Computed values

PbO2 [P-1] by GGA-PBEsol → crystal density 8.53 g/cm³, E_compound − E_competing phases 63 meV atom⁻¹, electronic DOS g(E_F) 0.06 per eV per atom [lab value: PbO2 (phase not stated): density 9375 kg/m³ (tetragonal)]
Ir2K3H9 [No. 167] by HSE06 hybrid DFT → calculated minimum direct band gap 3.69 eV, calculated E_gap with SO coupling 3.55 eV
SnGaScSrBaO3 [No. 129], (101)-oriented surface by r2SCAN meta-GGA → surface energy γ 0.65 J m⁻²
indium(III) arsenide (InAs) by r²SCAN+rVV10 → calculated E_g 0.11 eV [lab value: band gap 0.36 eV]
Y6C5 [No. 164], (0001)-oriented surface by r²SCAN+rVV10 → surface energy γ 0.86 J m⁻²
Pd2LaBa [No. 57] by r2SCAN meta-GGA → atomic volume 28.2 Å³/atom
FeMnH4 [No. 1] by r2SCAN meta-GGA → calculated E_g 0.72 eV
Zn6BeAl10GeO24 [C2] by r2SCAN meta-GGA → crystal density 4.75 g/cm³, atomisation energy per atom 5.58 eV atom⁻¹
Sr32Ge7RuN32 [No. 5] by r²SCANh → calculated E_g 0.61 eV
Sr16Cr7SnW8O48 [R3] by r²SCAN+U → ΔE_f -2.74 eV atom⁻¹
AlGaLuGdO6 [No. 4] by HSE06 hybrid DFT → atomic volume 10.6 Å³/atom
Bi2InNi5 [No. 139] by r2SCAN meta-GGA → bulk modulus B 47 GPa
BaBe2N2 [I4/mcm], (001) surface by r²SCAN+rVV10 → surface energy γ 1.01 J m⁻²
Al3Nb3C [No. 227], helium interstitial (He(i)) by r2SCAN meta-GGA → He-induced change in net cell magnetic moment (one atom added) 0.00 μB
Pt5HfSc [No. 123] by r2SCAN meta-GGA → magnetic moment per atom 0.00 μ_B/atom
copper(I) hexafluoroantimonate (CuSbF6) [No. 225] by r2SCAN meta-GGA → atomic volume 16.4 Å³/atom
Ti7C4Bi3 [No. 71] by r²SCAN+rVV10 → atomic volume 16.1 Å³/atom
Y9Co8Ga7 [Pm] by r2SCAN meta-GGA → maximum local magnetic moment 1.55 μB, volume magnetization μ_0M 0.01 T, abs((N_↑ − N_↓)/(N_↑ + N_↓)) at E_F 2 %
CuRbS4 [No. 15] by HSE06 hybrid DFT → calculated minimum direct band gap 2.28 eV, calculated E_gap with SO coupling 2.22 eV
ordered RuTe0.25Se1.75 [No. 6] by r²SCAN+rVV10 → crystal density 7.98 g/cm³, E_compound − E_competing phases 39 meV atom⁻¹, atomisation energy per atom 4.51 eV atom⁻¹
Sc8YCa3O16 [No. 6], neutral oxygen vacancy defect (Vac(O)) by r2SCAN meta-GGA → vacancy-induced change in total magnetic moment 0.00 μB
K2LaTh5O11N [P21/m] by a calculation of effective masses (r²SCAN on HSE06's structure, without spin-orbit coupling) (remark: or more) → electron effective mass in the heaviest direction 50 m_e, maximum eigenvalue of the hole effective-mass tensor 50 m_e
vacancy-ordered double perovskite rubidium hexaiodoplatinate, (111)-oriented surface, against: TiO2 by HSE06, as a correction to r²SCAN+rVV10 (remark: about 0.6 eV more on a face of like energy) → ionization energy I from DFT-HSE06 5.93 eV, EA (HSE06) 4.96 eV
lautite (CuAsS) [No. 62] by HSE06 hybrid DFT → calculated E_g 0.58 eV